Computed values

Compound, Space group, Case, Functional, Remark, top zone-centre optical mode [cm^-1], experiment
HgPbSeTe, "R3m, No. 160", -, PET-OMat-S (machine-learned potential), without LO-TO splitting, 123, -
BiCo2Ti, "Fm-3m, No. 225", same cell size and shape as TiCo2Sn, PET-OMat-S (machine-learned potential), without LO-TO splitting, 203, -
zinc-blende GaN, F-43m, +0.8% uniaxial strain along [001], Tersoff (force field), without LO-TO splitting, 785, unstrained GaN (F-43m): highest zone-centre phonon 552 cm⁻¹
dinickel silicide (Ni2Si), "I4/mmm, No. 139", same cell size and shape as Pt2Si, PBEsol, without LO-TO splitting, 253, -
Mg3S3SeZn, "Pmm2, No. 25", -2% (001) biaxial strain, PBEsol, without LO-TO splitting, 359, -
Ruddlesden-Popper distrontium titanate, "I4/mmm, No. 139", -, PBE, without LO-TO splitting, 537, "highest zone-centre phonon 578 cm⁻¹ (powder, Raman)"
GaSbSe2Te, "R3m, No. 160", -, PBE+D3(BJ), without LO-TO splitting, 205, -
wurtzite aluminium nitride, -, -, PBEsol, without LO-TO splitting, 718, "AlN (F-43m): highest zone-centre phonon 646 cm⁻¹ (film, infrared spectroscopic ellipsometry)"
Al2NP, "P3m1, No. 156", 15 GPa, r2SCAN, without LO-TO splitting, 816, -
ordered Mg0.5Zn0.5Se, "P-4m2, No. 115", -, PBE, without LO-TO splitting, 294, -
ordered Cd0.5Hg0.5Te, "P3m1, No. 156", -2% (0001) biaxial strain, Stillinger-Weber (force field), without LO-TO splitting, 202, -
CoFe2Ni4Pt, "Pmmm, No. 47", -, EAM (force field), without LO-TO splitting, 302, -
CuInP4Sn2, "I-4, No. 82", -, PET-MAD-S 1.6 (machine-learned potential), without LO-TO splitting, 334, -
Al2CGeMg, "P3m1, No. 156", -, PET-OMAD-S (machine-learned potential), without LO-TO splitting, 533, -
antiperovskite CInY3, -, +1.2% (110) biaxial strain, r2SCAN, without LO-TO splitting, 347, -
Al3O6Ti, "R3, No. 146", -, SevenNet-l3i5 (machine-learned potential), without LO-TO splitting, 671, -
Al2Ga2N3Sb, "Pm, No. 6", -, PET-MAD-S 1.6 (machine-learned potential), without LO-TO splitting, 800, -
BiGaInP, "R3m, No. 160", -, PET-OMat-S (machine-learned potential), without LO-TO splitting, 308, -
antimony(III) sulfide (Sb2S3), -, 2D form, PW91, without LO-TO splitting, 279, -
AgCuS, Cmcm, "+3% biaxial strain in the (001) plane, other dimensions held", PET-OMat-S (machine-learned potential), without LO-TO splitting, 310, -
ordered Ga0.5Al0.5As, "P3m1, No. 156", -, PBE+D3(BJ), without LO-TO splitting, 363, -
rock-salt silver monochloride, -, "+3% biaxial strain in (110), no Poisson relaxation", PBEsol, without LO-TO splitting, 98, "unstrained AgCl (Fm-3m): highest zone-centre phonon 119 cm⁻¹ (25 K, far-infrared reflection)"
Cd3HgS3Se, "P3m1, No. 156", -, PET-OMat-S+D3(BJ) (machine-learned potential), without LO-TO splitting, 289, -
Ni3Cu3Al2, P-4m2, -, PET-OMat-S (machine-learned potential), without LO-TO splitting, 319, -